Calculated properties

[DFT (PBE)] trigonal V2ZrN3 in #164: D(E) averaged from about 0.2 eV below to about 0.2 eV above EF = 0.688 states/eV per atom
[DFT-LDA] monoclinic ordered W0.75Mo0.25S2 in #8, 2D sheet, 1 layer: calculated VBM–CBM gap = 1.88 eV; vs experiment: W0.75Mo0.25S2 (alloy, P63/mmc): optical gap = 1.9 eV (1 layer, reflectance contrast at room temperature)
[HSE06@PBE] monoclinic ordered W0.5Mo0.5SSe in #8: calculated VBM–CBM gap = 1.31 eV; vs experiment: W0.5Mo0.5SSe (alloy, P63/mmc): optical gap = 1.74 eV (nanostructure, UV-Vis absorbance)
[HSE06@PBE] monoclinic SeS2 in #5: calculated widest gap in the density of states around EF = 2.088 eV, calculated electronic gap between occupied and empty levels = 2.088 eV
[DFT (PBEsol)] tetragonal Co2CeSi2 in #139: V/N = 14.7 Å³/atom; vs experiment: volume = 15.34 Å³/atom (diffraction)
[MACE-MPA-0 (machine-learned potential)] trigonal CrMo3N4 in #164, neutral Vac_Mo center (site 1 of 2), 32-atom cell, from the pure elements: defect formation enthalpy ΔHf = 1.13 eV
[DFT (PBEsol)] (1 0 0)-oriented tetragonal ordered Sc0.75Al0.25N surface in #139, 6.6 Å film: ⟨dNN⟩ = 2.108 Å, separation of the film's two opposite outermost atomic planes = 4.395 Å, shortest interatomic distance = 1.992 Å
[r²SCAN+D3(BJ)] orthorhombic Ti2LaLiO6 in #25, Hf_Ti center, 1 in 8: calculated widest gap in the density of states around EF = 2.668 eV, calculated electronic gap between occupied and empty levels = 2.668 eV
[HSE06 hybrid DFT] 2H-MoSe2, under +3.6% of biaxial strain in the (0001) plane: calculated widest gap in the density of states around EF = 1.160 eV, calculated electronic gap between occupied and empty levels = 1.160 eV; vs experiment: MoSe2 (P63/mmc): band gap = 1.1 eV (n-type)
[DFT (PBEsol)] Ti2N2O in Cmc21: softest optical mode frequency at q = 0 (negative if unstable) = 106.9 cm-1, average electronic part of the relative permittivity = 6.024, n∞ (orientational average) = 2.454
[HSE06@PBE] (10-10)-oriented 6H-ZnS surface, 7.7 Å film: ionization potential = 5.84 eV; vs experiment: ZnS (phase not stated): ionisation energy = 7.5 eV
[r2SCAN meta-GGA] trigonal RhK2F6 in #164, neutral H_i center, 27-atom cell: largest displacement of a host atom = 0.365 Å
[DFT (PBEsol)] (1 0 0)-oriented monoclinic AlGaO3 surface, 5.8 Å film: conduction band minimum below the vacuum level = 3.76 eV
[DFT-LDA] (1 1 0)-oriented B2 KCl surface in #221, 15.9 Å film: calculated smallest direct gap = 4.168 eV; vs experiment: bulk KCl (rock-salt, Fm-3m): band gap = 8.5 eV (approximate)
[revPBE] (10-10)-oriented NiAs-type CrTe surface, 10.5 Å film: net spin moment = 1.88 μB/atom
[PET-MAD-S 1.6 (machine-learned potential)] (0 1 0)-oriented orthorhombic SnSi2 surface in #44, 18.6 Å film, hydrogen-capped: excess energy per unit surface area vs. the bulk and free H2 molecules = 0.410 J m-2
[PET-OMAD-S (machine-learned potential)] θ-TaN in P-6m2, (11-20) surface, 7.4 Å film: surface energy = 3.07 J m-2
[DFT (PBEsol)] tetragonal ordered Mo0.5W0.5O3 in #99, neutral Vac_O center (next to 1 Mo), 32-atom cell: total magnetization of the cell = 0.000 Bohr magnetons, maximum site-projected spin moment = 0.000 Bohr magnetons
[DFT (PBE)] NiRhCuAl in Pmm2: D(E) averaged from about 0.2 eV below to about 0.2 eV above EF = 0.848 states/eV per atom, average Fermi velocity = 2.751 10⁵ m/s
[DFT-LDA] trigonal ordered SnSSe0.5Te0.5 in #156, Bi_Te center, under +1% of biaxial strain in the (0001) plane (on the ordered crystal's own axes), 1 in 4: D(E) averaged from about 0.4 eV below to about 0.4 eV above EF = 0.400 states/eV per atom
[DFT (PBE)] K2ZnTe2 in Ibam: V/N = 36.8 Å³/atom
[MACE-MPA-0 (machine-learned potential)] tetragonal ordered CsCl0.5Br0.5 in #123, Se_Cl center, 1 in 8: substitution energy = 2.90 eV
[DFT (PBEsol)] (1 1 0)-oriented fcc Cu surface, 3.8 Å film: vacuum work function = 4.60 eV; vs experiment: work function = 4.48 eV (fcc, single crystal, (110) face, photoemission)
[DFT (PBE)] tetragonal ordered In0.8Ga0.2Sb in #119: V/N = 35.2 Å³/atom